Calculated properties

SnTiMoTe6 (Cm) / PET-OMat-S (machine-learned potential) / volume: 28 Å³ per atom
In3P2As (C222) / GFN1-xTB (tight binding) / volume: 27 Å³ per atom
Pb2SeTe (R-3m) / r²SCAN / calculated band gap: 0.8 eV; vs experiment: PbSe0.5Te0.5 (alloy, Fm-3m): band gap = 0.3 eV (300 K, optical gap)
B2 MnZn (Pm-3m), -3.6% isotropic strain within the (001) plane / LDA / magnetic moment: 0.0 μB per atom
tetragonal Ag1 Te2 Y1 (P-42<sub>1</sub>m), -1% [110] uniaxial strain / MACE-MPA-0 (machine-learned potential) / energy relative to the unstrained cell: 0.578 meV/atom / uniaxial stress, positive in tension: -0.628 GPa
B2 RuGa (Pm-3m) / r²SCAN / elastic constant C44: 123.2 GPa / Poisson's ratio (Hill average): 0.302 / longitudinal speed of sound in a polycrystal: 5.888 km/s / transverse speed of sound in a polycrystal: 3.135 km/s / elastic Debye temperature: 438.0 K
InAl3As4 (P2/m), at 5 GPa / PET-OMAD-S (machine-learned potential) / volume: 18 Å³ per atom
FeNiTe2 (P-3m1), -1.5% biaxial strain in the (10-10) plane / PBEsol / density of states within about 0.2 eV of the Fermi level: 0.921 states/eV per atom / mean Fermi velocity: 3.096 10⁵ m/s / energy relative to the unstrained cell: 5.428 meV/atom / mean in-plane stress, positive in tension: -3.331 GPa
rhombohedral Mg1 Pb1 S2 (R3m) / LDA / formation energy: -0.9 eV per atom
beta-tritin tetranitride / LDA (remark: doubtful: the gap is so narrow that the bands may be inverted) / electron effective mass: 0.09 electron masses
orthorhombic Al2 In1 P3 (Cmc2<sub>1</sub>) / PBEsol / calculated band gap: 1.7 eV
orthorhombic C5 Nb1 Ta3 Ti1 (Imm2) / WC / calculated band gap: 0.0 eV
rhombohedral Mn1 Se2 Zn1 (R3m), same cell size and shape as CdMnSe<sub>2</sub> / PW91 / largest spin moment on one atom: 4.333 μB
hexagonal carborundum (P-6m2), WC-type input structure / LAK / density of states within about 0.2 eV of the Fermi level: 0.264 states/eV per atom / mean Fermi velocity: 11.50 10⁵ m/s
cubic Laves phase HfV<sub>2</sub> / WC / calculated band gap: 0.0 eV; vs experiment: band gap = 0 eV (C15 Laves (MgCu2 type), a metal, no gap)
tetragonal Pd1 Ti2 Zn1 (P4/mmm), -2% isotropic strain within the (001) plane / PBEsol / strain normal to the (001) plane: 3.266 %
Ru2GeO (P-6m2) / MACE-MPA-0 (machine-learned potential) / volume: 13 Å³ per atom
AgCaLaTeO6 (F-43m) / PBE (remark: without LO-TO splitting) / highest zone-center phonon: 653 cm⁻¹
α-trimagnesium diantimonide, -2% isotropic strain within the (10-10) plane / PW91 (remark: doubtful: the gap is so narrow that the bands may be crossed or inverted) / calculated smallest direct gap: 1.009 eV
Ga3AlO6 (Cm) / PBE / formation energy: -2.1 eV per atom
I-aurous bromide, under +2.4% shear between [001] and [100] / PBE+D3(BJ) / hole mass (harmonic mean over directions): 0.416 m_e / energy relative to the unstrained cell: 0.019 meV/atom / shear stress: 0.010 GPa
SnGe (Imm2), -1% biaxial strain in the (010) plane / PBE / calculated band gap: 0.0 eV
Ba2ZrTiO6 (Fm-3m), +0.5% biaxial strain in the (001) plane / PBEsol / lowest optical phonon at the zone centre (negative if imaginary): 108.2 cm⁻¹ / mean electronic relative permittivity: 5.692 / long-wavelength refractive index (mean over directions): 2.386 / birefringence (extraordinary less ordinary index): 0.005
stannite-type Cu2CoSiS4, +1.6% biaxial strain in (001), no Poisson relaxation / PBEsol (remark: doubtful) / mean in-plane stress, positive in tension: 3.027 GPa
hexagonal ordered Mg<sub>0.5</sub>Zn<sub>0.5</sub>O (P-6m2), +1.6% [0001] uniaxial strain / PBEsol / mean transverse strain: -0.462 %
hexagonal Re1 S2 Se2 Ta1 (P-6m2) / rev-vdW-DF2 / density: 8.182 g/cm³ / mean distance to the nearest neighbour: 2.501 Å / lattice constant a: 3.353 Å / lattice constant c: 12.28 Å / mean distance from the Ta site to its 6 nearest neighbours: 2.585 Å
rhombohedral Ag1 As1 Br1 Ni1 (R3m), pressure: 6 GPa / PBEsol / density of states within about 0.2 eV of the Fermi level: 0.596 states/eV per atom / mean Fermi velocity: 3.555 10⁵ m/s
HfZrO4 (P21212) / PBEsol / energy relative to the P4/nbm structure: 1.080 meV/atom
platinum / vdW-DF-cx / density of states within about 0.2 eV of the Fermi level: 1.823 states/eV per atom / mean Fermi velocity: 4.195 10⁵ m/s / shear modulus (Hill average): 56.26 GPa / Young's modulus (Hill average): 158.1 GPa / elastic constant C11: 323.3 GPa / elastic constant C12: 254.9 GPa; vs experiment: shear modulus = 63.12 GPa (298 K, quasi-isotropic), Young's modulus = 168 GPa (fcc), C11 = 347 GPa (cubic, single crystal, 298 K), C12 = 254 GPa (extrapolated to 0 K)
Cu2Sc3GaO8 (R-3m), +3% biaxial strain in the (11-20) plane, other dimensions held / r²SCAN / largest spin moment on one atom: 0.680 μB / energy relative to the unstrained cell: 22.43 meV/atom / mean in-plane stress, positive in tension: 3.313 GPa
tetragonal Co1 Ru1 Si3 (P-4c2) / PBE / calculated gap between filled and empty bands at the mesh's k-points, which can be wider than the band gap (0 if under 0.1 eV): 0.00 eV
rhombohedral Al4 C5 Zr2 (R-3m), +1.5% biaxial strain in (0001), no Poisson relaxation / r²SCAN / mean distance to the nearest neighbour: 2.108 Å / shortest distance from Al to its first shell of neighbours: 1.942 Å / longest distance from Al to its first shell of neighbours: 2.156 Å